Computed values

When Cu$_{3}$Pt (Pm$\bar{3}$m, no. 221) is calculated with DFT-LDA, the E$_{form}$ is -0.13 eV atom⁻¹. Experiment gives Cu3Pt (Pm-3m) a formation enthalpy of -43.19 kJ/mol, or -0.1119 eV/atom (powder, direct synthesis calorimetry).
When ZrSn$_{2}$SiO$_{6}$ (R3, no. 146) is calculated with optB86b-vdW (remark: doubtful: it includes the strain energy of another functional's geometry), the E$_{form}$ is -2.43 eV atom⁻¹.
We ran SCAN on W$_{2}$BiAuO$_{8}$ (I$\bar{4}$, no. 82) (remark: doubtful: it includes the strain energy of another functional's geometry) and found that its E$_{form}$ is -1.66 eV atom⁻¹.
When AuGeP (P3m1, no. 156) is calculated with HSE06 hybrid DFT, the E$_{form}$ is 0.18 eV atom⁻¹.
When CuBiTiS4 (Imma) is calculated with r2SCAN+rVV10, the E$_{form}$ is -0.90 eV atom⁻¹.
We ran DFT (PBEsol) on WCdCa$_{2}$O$_{6}$ (R3, no. 146) and found that its E$_{form}$ is -2.45 eV atom⁻¹.
When Au$_{3}$MnS$_{4}$ (I$\bar{4}$2m, no. 121) is calculated with TM, the E$_{form}$ is 0.07 eV atom⁻¹.
When Al$_{2}$V$_{3}$HfC$_{2}$ (P3m1, no. 156) is calculated with HSE06 hybrid DFT, the E$_{form}$ is -0.61 eV atom⁻¹.
We ran r2SCAN+D3(BJ) on BiSb$_{3}$Te$_{6}$ (Cm, no. 8) and found that its E$_{form}$ is -0.16 eV atom⁻¹.
We ran r2SCAN meta-GGA on ScLiSeTe (P3m1, no. 156) and found that its E$_{form}$ is -1.58 eV atom⁻¹.
We ran HSE06 hybrid DFT on ordered Ba$_{0.75}$Ca$_{0.25}$Si$_{2}$ (R32, no. 155) and found that its E$_{form}$ is -0.37 eV atom⁻¹.
When SnKSb (R3m, no. 160) is calculated with PET-OMat-S+D3(BJ) (machine-learned potential), the E$_{form}$ is -0.34 eV atom⁻¹.